Crystal	Space group	System	Method	Theoretical energy band gap [eV]	experimental value
stannite-type copper zinc tin selenide	-	-	B3PW91	0.88	Cu2ZnSnSe4 (tetragonal (kesterite or stannite), I-4): band gap = 0.95 eV (300 K, spectroscopic ellipsometry)
tetragonal Li5HCl4	I4/mmm	+2% uniaxial strain along [110], other dimensions held	AM05	4.61	-